Computed values

According to HSE03, In2VPO8 [Amm2] has a calculated band gap Eg of 4.32 eV.

At the PBE level, a (110) slab of WMn2Sn [Fm-3m] (4.3 Å film) (remark: doubtful) shows a calculated band gap Eg of 0.00 eV.

At the HSE06 level, a sheet of BiSbSe3 shows a calculated band gap Eg of 1.10 eV.

At the LDA level, a sheet of beta-InSe [P63/mmc] (3 layers) shows a calculated band gap Eg of 0.80 eV. Experimentally, bulk InSe (P63/mmc) has a band gap of 1.28 eV.